formula & space group & system & functional & remark & result & expt. \\
\hline
NH$_2$ on Ir(111) with 13.6 preadsorbed F atoms per nm² & - & 1.03 nm² of surface per periodic cell & rev-vdW-DF2 & - & Bader charge on the adsorbate (net) 0.00 e; work-function difference between the surface with and without the adsorbate -0.44 eV; top harmonic vibrational frequency of the adsorbed species 3201 cm-1 & - \\
CNMe adsorbed on bare Cu(111) & - & associative (non-dissociative) adsorption at 1.14 nm⁻² & rev-vdW-DF2 & the same calculation in r2SCAN+rVV10 missed its lab check & adsorbate binding energy E$_b$ (more negative = stronger binding) -1.26 eV & - \\
the reactant complex of the gas-phase abstraction Ru(dmbd)(CO)3 + CH3 → Ru(CH3C(CH2)C(CH2)CH2)(CO)3 + CH4 & - & doublet; dmbd: 2,3-dimethylbutadiene & PW6B95-D3(BJ)//ωB97X-D3(BJ) & not checked against measurements & enthalpy change from the free reactants at 298 K -6.3 kJ mol⁻¹ & - \\
the reaction RuO3* → RuO2* + O* on Ru(0001) precovered with 7.9 CO per nm² & - & 1.02 nm² cell & harmonic transition-state theory on r2SCAN+rVV10//rev-vdW-DF2 & the same calculation in rev-vdW-DF2 missed its lab check on clean surfaces' barriers; any barrier to entering the layer is left out & decadic logarithm of the reactive sticking coefficient at 300 °C in the absence of blocking by the layer 0.0 & - \\
gaseous InClI2 & - & name: chlorodiiodoindium & binary-encounter-Bethe (BEB) theory on Hartree-Fock orbitals with an ωB97M-V threshold & not checked against measurements & electron-impact TICS at 70 eV 16.3 Å²; electron-impact TICS at 100 eV 15.2 Å²; electron-impact TICS at 200 eV 11.6 Å²; electron-impact TICS at 500 eV 6.64 Å²; electron-impact TICS at 1000 eV 4.01 Å² & - \\
zinc-blende InP & - & ruthenium at the indium position (Ru$_{\mathrm{In}}$), under the most favourable growth conditions for the dopant, Δμ_Ru = -0.78 eV and Δμ_In = -0.05 eV relative to the elemental phases & r2SCAN+rVV10 with HSE06 band edges & not checked against measurements & formation energy E$_f$ of the defect with charge +1 for a Fermi level at the top of the valence band 1.77 eV; formation energy E$_f$ of the defect with charge 0 for a Fermi level at the top of the valence band 2.66 eV; formation energy E$_f$ of the defect with charge -1 for a Fermi level at the top of the valence band 4.07 eV; energy of defect formation with the Fermi level at the gap centre 2.48 eV & - \\
Si surface vacancy on MnP-structured IrSi(010) with mixed Ir–Si termination & - & unreconstructed & PBEsol + transition-state theory with r2SCAN vibrations & the same calculation in r2SCAN missed its lab check on pure metals' adatoms; the perfect crystal would probably distort at 0 K; a lower path may exist; this ideal face wouldn't be stable in equilibrium; the crystal distorts easily, so it may depend on the cell & log10 D$_{defect}$ (cm²/s) at 300 °C, ⊥ [100] -13.2 & - \\
gas-phase dissociative ionization e⁻ + HfCl2(NEtMe) → HfCl(NEtMe)⁺ (rearranged) + Cl + 2 e⁻ & - & - & ωB97M-V//ωB97X-D3(BJ) & not checked against measurements & thermodynamic energy threshold E$_{thr}$ at 0 K 11.38 eV & - \\
reaction Al(dmap)Cl* → Al(dmap)* + Cl* on Al/Ni-terminated NiAl(110) & - & dmap: 1-dimethylamino-2-propoxide & harmonic transition-state theory on optB88-vdW//rev-vdW-DF2 & the same calculation in rev-vdW-DF2 missed its lab check on barriers & log10 of the forward rate constant in s⁻¹ at 200 °C 3.3; log10 of the forward rate constant in s⁻¹ at 300 °C 5.3; log10 of the forward rate constant in s⁻¹ at 400 °C 6.6 & - \\
reaction of adsorbed MoOCl$_4$ with adsorbed Si to form adsorbed MoOCl$_3$ and adsorbed SiCl on the Si-terminated (110) facet of Mo$_5$Si$_3$ & - & - & optB88-vdW//rev-vdW-DF2 & this method puts whole depositions too far uphill; a bond is so stretched that an adsorbate may be little more than its pieces & reaction energy E$_{rxn}$, non-interacting separate adsorbates -1.13 eV & - \\
amorphous In-Ga-Zn oxide (In:Ga:Zn = 3:1:2) & - & Zn atom (neighbours O at 1.89, 2.03 and 2.08 Å; H at 1.63 Å; nearest metal Ga at 2.99 Å; 1.63 Å from the defect) at an O vacancy holding two H (charge 0; as two H on metals; the missing O was bonded to 1 In, 1 Ga and 2 Zn; nearest metals Zn at 1.9 Å, Ga at 1.9 Å, Zn at 2.2 Å, In at 2.8 Å and Ga at 3.4 Å) & HSE06 on r2SCAN geometries & such values missed their lab check; a learned potential made the glass & ⁶⁷Zn NMR quadrupolar coupling parameter C_Q 26.9 MHz; quadrupolar asymmetry parameter η$_Q$ 0.52 & - \\
near-interfacial V_O defect containing 2 added H atoms, a-HfO$_2$ on a-InGa$_3$Zn$_2$O$_8$ & - & a-InGa$_3$Zn$_2$O$_8$ side of interface 1, d = 1.4 Å & HSE & one site in one model; includes a wider rearrangement of the stack; a lower structure may be missing; the passivant doesn't stay bonded at the defect; not checked against measurements & binding energy of 2 H atoms relative to separate interstitials 4.9 Å into amorphous InGa$_3$Zn$_2$O$_8$ (positive if bound), Fermi level at the amorphous InGa$_3$Zn$_2$O$_8$ valence-band edge 0.65 eV; interstitial-H binding energy (positive if bound) relative to 2 separate H_i 4.9 Å into amorphous InGa$_3$Zn$_2$O$_8$, Fermi energy at the a-InGa$_3$Zn$_2$O$_8$ CBM 0.65 eV & - \\
the aqueous equilibrium [Cr(NH3)3(H2O)3]³⁺ + NH3 ⇌ [Cr(NH3)4(H2O)2]³⁺ + H2O & - & - & ωB97M-V/SMD//B3LYP-D4 with 12 explicit outer waters & this method missed its lab check; the method's mean absolute error on like measurements is 1.8 log units & log10 of the complex formation constant at 25 °C 3.9; standard molar Gibbs energy of reaction at 25 °C -22.4 kJ mol⁻¹ & - \\
m-HfO$_2$ & - & carbon–hydrogen defect pair (C$_{\mathrm{O}}$–H$_{\mathrm{i}}$), O sublattice position coordinated by 3 Hf atoms, mean separation 2.08 Å, total spin magnetization 0 μB (charge state +1), 1 μB (charge state 0) & HSE & it has rearranged away from the named sites; a lower electronic state was found; one charge is never the lowest (negative U); other motions may carry the capture; the carrier changes its orbital on the way; one vibration describes it poorly; the host also self-traps holes; from an extrapolated curve; such barriers missed their lab check, and real ones can be far lower & Marcus-theory energy barrier to hole capture, initial charge 0 0.01 eV & - \\
Mo & Im-3m, #229 & - & GGA-PBEsol & - & cell volume per atom 15.4 Å³ per atom & volume = 15.57 Å³/atom (diffraction) \\
cassiterite (SnO$_2$) & - & gold interstitial (Au$_{\mathrm{i}}$), optimal growth conditions for doping, Au at 0 eV on a chemical-potential scale where the pure element is 0 & r2SCAN with HSE06 band edges & a lower state may be missing; not checked against measurements & formation energy E$_f$ of the defect with charge +2 for a Fermi level at the top of the valence band 1.60 eV; formation energy E$_f$ of the defect with charge +1 for a Fermi level at the top of the valence band 3.21 eV; energy of defect formation with the Fermi level at the gap centre 4.45 eV & - \\